Computed values

At the optB88-vdW level, Nb3CN2 (Amm2) shows a density of states within about 0.2 eV of the Fermi level of 0.263 states/eV per atom.

At the AM05 level, Ti2In (P6_3/mmc) shows a density of states within about 0.2 eV of the Fermi level of 1.343 states/eV per atom.

At the r2SCAN+rVV10+SOC level, Hf2Zn2Sn (Cmmm) shows a density of states within about 0.2 eV of the Fermi level of 0.435 states/eV per atom.

At the GAM level, Mo2RuCu (Cmmm) shows a density of states within about 0.2 eV of the Fermi level of 0.708 states/eV per atom and a mean Fermi velocity of 4.297 10⁵ m/s.

According to hybrid DFT (HSE06), Nb2TiSiC4 (P3m1) (+2.4% uniaxial strain along [11-20], other dimensions held) has a density of states within about 0.2 eV of the Fermi level of 0.318 states/eV per atom, an energy relative to the unstrained cell of 6.931 meV/atom and a uniaxial stress, positive in tension of 7.022 GPa.

At the AM05 level, TiMo3 (P4/mmm) shows a density of states within about 0.2 eV of the Fermi level of 0.757 states/eV per atom, a mean Fermi velocity of 5.742 10⁵ m/s and an energy relative to the Immm structure of 35.05 meV/atom.

According to DFT (r2SCAN), Si3CGe2 (I-4m2) (-3.6% uniaxial strain along [110]) has a density of states within about 0.2 eV of the Fermi level of 0.054 states/eV per atom, an energy relative to the unstrained cell of 10.42 meV/atom and a uniaxial stress, positive in tension of -5.228 GPa.

At the hybrid DFT (HSE06) level, ordered In0.5Al1.5NAs (P3m1) shows a density of states within about 0.2 eV of the Fermi level of 0.037 states/eV per atom.

At the SCAN level, MgSc3Cu2 (P4/mmm) (on the lattice of MgSc3Ru2) shows a density of states within about 0.2 eV of the Fermi level of 0.610 states/eV per atom.

At the DFT (r2SCAN) level, ordered Si0.5Ge0.25Sn0.25 (P3m1) (-3% biaxial (10-10) strain at constant perpendicular cell length) shows a density of states within about 0.2 eV of the Fermi level of 0.099 states/eV per atom, an energy relative to the unstrained cell of 26.33 meV/atom and a mean in-plane stress, positive in tension of -6.172 GPa.

At the DFT (r2SCAN) level, LaCo2Ga2B (P4/mmm) (+3.38% shear strain between [100] and [001]) shows a density of states within about 0.2 eV of the Fermi level of 0.407 states/eV per atom, a spin polarisation near the Fermi level of 41.34 %, a largest spin moment on one atom of 0.917 μB, an energy relative to the unstrained cell of 4.778 meV/atom and a shear stress of 2.991 GPa.

At the rev-vdW-DF2 level, LaTiC (Pmmn) (on the lattice of LaScC) shows a density of states within about 0.2 eV of the Fermi level of 1.080 states/eV per atom.

At the DFT (PBEsol) level, hexagonal close-packed Ti (uniaxial strain ε = +1% along [0001]) shows a density of states within about 0.2 eV of the Fermi level of 1.135 states/eV per atom, a mean Fermi velocity of 2.690 10⁵ m/s, a Drude plasma energy (mean over directions) of 3.878 eV, a Drude plasma energy (in the basal plane) of 3.809 eV, a Drude plasma energy (along c) of 4.010 eV and a resistivity times mean free path, ρλ (mean over directions) of 11.54 10⁻¹⁶ Ω m². In the lab, unstrained Ti (P63/mmc) shows a plasma energy of 2.52 eV (Drude fit by eye to infrared optical constants).

At the HSE12 level, LaYGaZn (F-43m) (at the lattice parameters of LaYGaAl) shows a density of states within about 0.2 eV of the Fermi level of 0.473 states/eV per atom and a mean Fermi velocity of 4.876 10⁵ m/s.

According to DFT (r2SCAN), Ga3B2As4Sb (Imm2) has a density of states within about 0.2 eV of the Fermi level of 0.033 states/eV per atom.

According to r2SCAN+rVV10, TiPtCuAl (F-43m) has a density of states within about 0.2 eV of the Fermi level of 0.360 states/eV per atom, a mean Fermi velocity of 2.738 10⁵ m/s, a Drude plasma energy (mean over directions) of 1.865 eV and a resistivity times mean free path, ρλ (mean over directions) of 34.20 10⁻¹⁶ Ω m².